In the lab, Cs3As (P63cm) shows a volume of 46.77 Å³/atom (293 K, diffraction). When hexagonal Cs$_3$As (P6$_3$cm, No. 185) is calculated with rVV10, the mean atomic volume is 47.4 Å^3/atom.

We ran r²SCANh on trigonal Ba$_3$Bi$_2$TeO$_9$ (P$\bar{3}$c1, No. 165) and found that its heat of formation is -2.08 eV per atom.

When cubic Laves phase YbAl$_2$ is calculated with B3LYP, the mean atomic volume is 21.6 Å^3/atom.

When gamma-InSe is calculated with BEEF-vdW, the mean atomic volume is 33.1 Å^3/atom.

Measurements on RbI (Fm-3m) find an electronic permittivity of 2.58 (squared refractive index extrapolated from visible to infinite wavelength). When B1 RbI (at the r2SCAN+rVV10 geometry) is calculated with r²SCAN with spin-orbit coupling, by independent particles and with the shift to HSE06's gap, the electronic dielectric constant is 2.88.

Experimentally, ThO2 (Fm-3m) has a band gap of 6.0 eV (fluorite). We ran r²SCAN with spin-orbit coupling on cubic ThO$_2$ (Fm$\bar{3}$m, No. 225) (at the r2SCAN geometry) and found that its calculated bandgap energy is 4.90 eV.

Experimentally, CoSi2 (Fm-3m) has a = 5.376 Å (fluorite type). When fluorite-type CoSi$_2$ (Fm$\bar{3}$m, No. 225) is calculated with rev-vdW-DF2, the unit-cell edge length a is 5.347 angstrom.

When triclinic FeGe(OH)$_6$ (P1, No. 1) is calculated with RPBE, the mean atomic volume is 8.3 Å^3/atom.

We ran r²SCAN+D3 on NaInO2 (R-3m) and found that its heat of formation is -1.93 eV per atom.

When K2FeGe3Se8 (P21) is measured, the band gap is 1.95 eV (monoclinic). When monoclinic K$_2$FeGe$_3$Se$_8$ (P2$_1$, No. 4) (at the r2SCAN+rVV10 geometry) is calculated with r²SCANh, the calculated bandgap energy is 1.72 eV.

We ran BLYP on Cd4P2I3 (Pbca) and found that its calculated bandgap energy is 1.09 eV.

As measured, EuSe (Fm-3m) has a band gap of 1.8 eV (NaCl structure, 4f7 to 4f6(5d6s) gap). We ran rev-vdW-DF2 on rock-salt EuSe and found that its calculated bandgap energy is 0.00 eV.

Measurements on MgO (Fm-3m) find a C44 of 160 GPa. When MgO is calculated with RPBE, the elastic constant C$_{33}$ is 243 GPa, the elastic constant C$_{44}$ is 136 GPa and the elastic constant C$_{66}$ is 136 GPa.

When K2SO4 (Pnma) is calculated with r2SCAN meta-GGA, the E$_{coh}$ is 4.34 eV per atom.

In experiments on YCo3B2 (P6/mmm), a = 5.033, c = 3.037 Å (polycrystal, powder XRD). When hexagonal YCo$_3$B$_2$ (P6/mmm, No. 191) is calculated with optB86b-vdW, the unit-cell edge length a is 4.966 angstrom and the c-axis length is 3.017 angstrom.

We ran r2SCAN meta-GGA on orthorhombic La$_3$Ni (Pnma, No. 62) and found that its net magnetization is 0.11 μ_B/atom.